NaBH4 (P42/nmc); AM05; calculated lowest direct bandgap: 6.219 eV
vacancy-ordered double perovskite Cs₂I₆Sn, -1.5% biaxial strain in the (001) plane; PET-MAD-S 1.6 (machine-learned potential); E_strain: 0.998 meV/atom; average in-plane stress (tensile positive): -0.254 GPa
Si₁₁Sn (C2); r²SCAN+rVV10 (remark: doubtful); effective mass of electrons: 0.28 m_0
HfPtS₄ (P2/m), +1.6% biaxial strain in the (001) plane; LDA (VWN); hole effective mass (harmonic mean over directions): 0.560 m_0
C₂TaTi (P4/mmm), +1.6% uniaxial strain along [100]; PET-OMat-S (machine-learned potential); volume: 11 Å³ per atom
B₇CCrV (Pm), +2.25% biaxial strain in the (001) plane; DFT-PBEsol; distance from C to its farthest first-shell neighbor: 1.823 Å; strain along the (001) plane normal: -0.447 %
CuSn₃Zr₅ (P6₃/mcm); DFT-r2SCAN; unit-cell parameter a: 8.647 Å; c-axis length: 5.879 Å; density ρ: 7.640 g/cm^3; mean distance to the closest neighbouring atom: 2.837 Å; min. Zr–1NN distance: 2.697 Å; distance from Zr to its farthest first-shell neighbor: 3.132 Å [experiment: a = 8.6, c = 5.868 Å (X-ray diffraction)]
HgI (P6₃mc); SevenNet-0 (machine-learned potential) (remark: doubtful: it includes the strain energy of another functional's geometry); formation energy from the elements: -0.1 eV per atom [experiment: Hg2I2 (I4/mmm): formation enthalpy -121.3 kJ/mol (298 K)]
Hg₃SeTe₂ (Imm2); PET-OMat-S (machine-learned potential); VRH shear modulus G: 14.58 GPa; polycrystalline Young's modulus (Hill): 38.65 GPa; Poisson's ratio from the Hill-averaged bulk and shear moduli: 0.326; polycrystalline longitudinal elastic wave velocity vl: 2.753 km/s; isotropic aggregate VS: 1.400 km/s; θD^el: 143.0 K
γ-Cu₅Zn₈, +0.5% biaxial strain in the (001) plane; DFT-PBE; E_strain: 0.282 meV/atom; average in-plane stress (tensile positive): 1.014 GPa
Ag₂CoGeO₄ (Pc); PBE+U; magnetization M: 0.0 Bohr magnetons per atom
CRu₃Zr (Pm3̄m), +1.5% shear strain between [001] and [110]; DFT-PBE; average DOS within approximately ±0.2 eV of the Fermi level: 0.311 states/eV per atom; E_strain: 1.329 meV/atom; shear stress: 2.093 GPa